First-principles data

formula	symmetry	system	method	formation energy per atom [eV per atom]	measured
Nb₂Mo₂MnBeAlSi	Ima2	-	r2SCAN meta-GGA	-0.32	-
ScTaC₂	R3̄m	-	r2SCAN meta-GGA	-0.83	-
HgZn3Te4	I-42m	-	r2SCAN meta-GGA	-0.47	-
YCuO₂	P2₁/m	no spin	r2SCAN+U	-2.59	-
TiTa₂O₆	P4₂/mnm	-	r2SCAN meta-GGA	-3.04	-
Li3Mg2Ni2	R-3m	-	r2SCAN meta-GGA	0.03	-
Rb2Li4O3	I4/mmm	-	optB86b-vdW	-1.65	-
MgB₃N	Immm	-	r2SCAN meta-GGA	-0.42	-
CaGa	I4₁/amd	-	r2SCAN meta-GGA	-0.53	-
Ca₃BiI₃	Pm3̄m	-	r2SCAN+rVV10	-1.59	-
B2 RhGa	Pm3̄m	-	r2SCAN meta-GGA	-0.73	formation enthalpy -146 kJ/mol (give or take 0.024, by direct synthesis calorimetry)
Ta₁₃O₃₃	P2/m	-	r2SCAN meta-GGA	-3.01	-
Y₇TiGeW₇O₃₂	P1	-	r2SCAN+U	-2.86	-
NiTi₂O₅	Cmcm	-	HSE06 hybrid DFT	-2.76	-
HfRhAs	P6₃mc	-	r2SCAN meta-GGA	-0.99	-
YHfN2	R-3m	-	r2SCAN meta-GGA	-1.98	-